Simulation summary

SrCdOS (P63mc) by r²SCAN → cell volume per atom 21.6 Å³/atom
K4Ru(NO2)6 (R-3, rhombohedral) by r²SCAN → cell volume per atom 15.4 Å³/atom [experiment: volume 15.96 Å³/atom (diffraction)]
Ba2CaWN4 (barium calcium tungsten nitride) (Pbca, orthorhombic) by r²SCAN → cell volume per atom 19.4 Å³/atom [experiment: Ba2CaWN4 (Fddd): volume 18.27 Å³/atom (293 K, diffraction)]
La2Pd6BSb (R-3m) by r²SCAN → cell volume per atom 19.5 Å³/atom
Tl3BiPo (P21/m) by r2SCAN+rVV10 → cell volume per atom 34.5 Å³/atom
Cs2PbAs2S6 (P-3m1, trigonal) by r2SCAN+rVV10 → cell volume per atom 29.4 Å³/atom
La3Ir2Cu4 intermetallic (C2/m, monoclinic) by r²SCAN → cell volume per atom 20.9 Å³/atom
SbI3Cl8 (P-1, triclinic) by r2SCAN+rVV10 → cell volume per atom 31.1 Å³/atom [experiment: volume 31.29 Å³/atom (diffraction)]
YSc2Al9 (P4/mmm) by r²SCAN → cell volume per atom 17.8 Å³/atom
Rb2NaGaBi2 (Ibam) by r2SCAN+rVV10 → cell volume per atom 36.0 Å³/atom
SrMoF6 (strontium molybdenum fluoride) (C2/m, monoclinic) by r2SCAN+U → cell volume per atom 20.3 Å³/atom
CaCu2In5 intermetallic (Immm, orthorhombic) by r²SCAN → cell volume per atom 22.3 Å³/atom
Zr3NiIr2GaAl2 (Amm2, orthorhombic) by r²SCAN → cell volume per atom 16.8 Å³/atom
Zr6NbBi2 intermetallic (P-62m, hexagonal) by r²SCAN → cell volume per atom 23.2 Å³/atom
LaCrPoO6 (P-31c, trigonal) by r²SCAN → cell volume per atom 14.1 Å³/atom
Na4Tm3ScTe8 (sodium thulium scandium telluride) (R-3m, rhombohedral) by r2SCAN+rVV10 → cell volume per atom 29.8 Å³/atom
ZrBr4 (zirconium bromide) (P2/c, monoclinic) by r2SCAN+rVV10 → cell volume per atom 32.1 Å³/atom
PbFe2I8 (lead iron iodide) (C2/m, monoclinic) by r2SCAN+U+rVV10 → cell volume per atom 41.7 Å³/atom
La3Ru2Ga3 intermetallic (C2/m, monoclinic) by r²SCAN → cell volume per atom 23.4 Å³/atom
Ce3Pd4Si4 (Immm) by r²SCAN → cell volume per atom 19.8 Å³/atom
Sr2IrGa2 (C2/m) by r²SCAN → cell volume per atom 25.6 Å³/atom
CsSrHgF6 (cesium strontium mercury fluoride) (Imma, orthorhombic) by r²SCAN → cell volume per atom 19.5 Å³/atom
TaV5W4 (P4/mmm) by r²SCAN → cell volume per atom 14.7 Å³/atom
Ag2PdAuCl6 (P1) by r2SCAN+rVV10 → cell volume per atom 23.5 Å³/atom